First-principles data

| Formula | Space group | Case | Method | Result | observed |
|---|---|---|---|---|---|
| Ra$_4$Pb$_3$Sn | Pmm2 | - | r²SCAN with the coupling to phonons | Sommerfeld constant γ from r2SCAN 6.12 mJ/(mol K²) | - |
| Co$_4$Pt | I4/m | - | r2SCAN | modulus of rigidity 85 GPa; E 223 GPa | - |
| ordered Sr$_{0.75}$Ca$_{0.25}$B$_2$O$_4$ | P$\bar{1}$ | - | r2SCAN | ΔH$_f$ -2.90 eV/atom | - |
| Lu$_2$CrThO$_8$ | P$\bar{4}$2m | - | HSE06 | theoretical band gap 3.46 eV | - |
| In$_3$SbTe$_2$ | Immm | (010) surface | r²SCAN+rVV10 | surface energy per unit area 0.43 J m-2 | - |
| ordered Hf$_{0.5}$Ti$_{0.5}$N | P4/mmm | - | Ziman's formula (on r²SCAN's electron-phonon coupling, with PBEsol's spin-orbit correction) | d ln ρ$_e$-ph/dT at room temperature (r2SCAN, SOC-corrected where applicable) 0.392 % per K | - |
| AlTiBO$_5$ | Pnnm | - | a search for other structures (r²SCAN+U, from learned potentials' guesses) | relative energy of the lowest competing CSP structure (this crystal = 0) 11 meV per atom | - |
| BaSiO3 | C2/c | - | HSE06 | theoretical band gap 6.28 eV | - |
| AgInTeSe | I2$_1$2$_1$2$_1$ | temperature: 300, mass of: Se, mass: 127.6 | Boltzmann equation in r²SCAN, with Se's mass set to 127.6 | share of κ$_{lat}$ due to interband phonon tunnelling at room temperature (r2SCAN, Boltzmann equation, mass substitution on one element) 10.49 %; four-phonon scattering fraction for heat-carrying modes at room temperature from the Boltzmann transport equation with r2SCAN and an altered atomic mass for one element 29.8 %; phonon mean free path at 50% cumulative lattice thermal conductivity at room temperature (BTE, r2SCAN, one element's mass changed) 33.6 nm; κ$_L$ along a at room temperature (BTE, r2SCAN, one element's mass modified) 0.88 W/m-K; κ$_l$,b (300 K, BTE, r2SCAN, mass substitution on one element) 0.91 W/m-K; κ$_{ph}$ ∥ c (300 K, phonon BTE, DFT-r2SCAN, modified mass for one element) 0.93 W/m-K | - |
| TlInS$_2$ | R$\bar{3}$m | - | r²SCAN, of the electrons alone, at long wavelengths | birefringence δ 0.378; refractive index 2.959 | TlInS2 (C2/c): refractive index = 2.7 (at 700 nm, in the basal plane, 300 K, reflection and transmission) |
| β-MnO2 | P42/mnm | gap: own, wavelength: 365, period: 100, width: 30, height: 150 | r²SCAN, with independent particles | n (film, λ = 365 nm) 2.97; optical constant k of the film at 365 nm 1.95 | - |
| Ir$_3$B$_2$ | R$\bar{3}$c | (11$\bar{2}$3) surface | r2SCAN | surface energy per unit area 1.88 J m-2 | - |